Simulation summary

KNbTeO₆ (210) [P4₁] by r²SCAN (remark: perhaps lowered by a distortion) → surface energy 0.98 J/m2
Ir₃PtSb₄ [P6₃/mmc] by r²SCAN → density 13.16 g/cm³, energy above competing phases 84 meV/atom, cohesive energy 4.93 eV/atom, states at Fermi level 0.47 per eV per atom
Ba4V2O8Te [C2/m] by r²SCAN → bulk modulus 43 GPa
sulvanite Cu3NbTe4 [P-43m], neutral Cu vacancy by r2SCAN+rVV10 → change of the net moment by a vacancy 0.00 μB
Cs2Sn2Te3 [I213] by r2SCAN+rVV10 → energy of formation -0.65 eV/atom
La3BiTe3 [P213] by r2SCAN+rVV10, with faces that a learned potential relaxed and DFT didn't → formation energy of a 5 nm particle, from slabs that a learned potential relaxed and DFT didn't -1.538 eV per atom
Ac2AlVO6 [I4/mmm] by HSE06 → calculated band gap 2.65 eV
ordered Cd₀.₁₂₅Zn₀.₈₇₅Se [F4̄3m] by r²SCAN → energy of formation -0.83 eV/atom
Ba₂PdH₄ [P2₁/c] by r2SCAN+rVV10 → volume 17.7 Å³/atom
Sb₂TeSe₂ [Pnma] by HSE06+D3 → energy of formation -0.21 eV/atom
MnPd₃Zn₂ [P2/m] by r²SCAN → shear modulus 60 GPa, Young's modulus 158 GPa
KNaNiP2 [Fmmm] by r²SCAN → net moment 0.00 μB/atom
CsMg₂SbTe [P3̄m1] by HSE06+D3 → calculated band gap 1.56 eV
Cu(NO₃)₂ (copper nitrate) [Pbca] by r2SCAN+U → volume 11.6 Å³/atom; vs expt.: Cu(NO3)2 (Pmn21): volume 12.92 Å³/atom (diffraction)
SrZn₃O₄ [P2/c] by r2SCAN+rVV10 → net moment 0.00 μB/atom
CsBa₃Mg₇Al₉N₁₆ [P1] by HSE06 → calculated band gap 3.53 eV
Ca₄N₂Se [Fd3̄m] by r2SCAN+rVV10 → shear modulus 10 GPa, Young's modulus 28 GPa
CrNb5Se8 [Pm] by r²SCAN → volume 21.9 Å³/atom
Cu₄TiS₄ [P4̄3m] by HSE06 → energy of formation -0.75 eV/atom
RbClO4 [P21/m] by a learned potential, on a structure that the potential relaxed and DFT didn't → volume by a learned potential, on a structure that it relaxed and DFT didn't 16.05 Å³ per atom, formation energy by a learned potential, on a structure that it relaxed and DFT didn't -0.777 eV per atom, energy above rivals by a learned potential, on a structure that it relaxed and DFT didn't 13 meV per atom; vs expt.: RbClO4 (Pnma): volume 16.82 Å³/atom (diffraction), formation enthalpy -103.87 kcal/mol, or -0.75071 eV/atom (298 K)
AgCuMgSiTe₄ [Pc], carriers: holes by HSE06 → hole mass in HSE06, in the lightest direction 0.33 mₑ, hole mass in HSE06, in the heaviest direction 0.99 mₑ, assured density-of-states mass of the holes in HSE06 0.50 mₑ, complexity factor of the holes in HSE06 0.9, assured complexity factor of the holes in HSE06 0.9, least vertical distance from the holes' band to the next, near its edge, in HSE06 0.04 eV
Th₂CoSi₃ [Fmmm] by r²SCAN → net moment 0.00 μB/atom
NiB [Pnma], (210) surface, no spin by r²SCAN → work function 5.21 eV
HfPt₅Zn (112) [P4/mmm] by r²SCAN → surface energy 1.82 J/m2
Na₂BiCu₄O₈ [P2₁/c] by r²SCAN → density 5.66 g/cm³, energy above competing phases 45 meV/atom, cohesive energy 3.86 eV/atom, states at Fermi level 0.22 per eV per atom
Bi₂Te₃ (bismuth(III) telluride) [R3̄m] by r2SCAN+rVV10 → energy of formation -0.24 eV/atom; vs expt.: formation enthalpy -79.1 kJ/mol (at 298 K, by electromotive force measurements)
Sr2NiNbO6 [I4/m], (103) surface by r²SCAN → surface energy 1.15 J/m2
Ba₃Pb₆Te₂Se₇ (21̄1̄2) [P3̄1m] by r2SCAN+rVV10 → ionization energy 4.47 eV
In₂Se₅ [C2] by rev-vdW-DF2 → density 5.22 g/cm³, energy above competing phases 32 meV/atom
Ti₂Nb₄N₃Cl₅F [Pc] by r2SCAN+D4 → calculated band gap 0.00 eV
Ba₃₂OTe₃₁ [R3m] by r2SCAN+rVV10 → shear modulus 18 GPa, Young's modulus 45 GPa
Mg₁₃Cu₁₅Be₅ [P3m1] by r²SCAN → net moment 0.00 μB/atom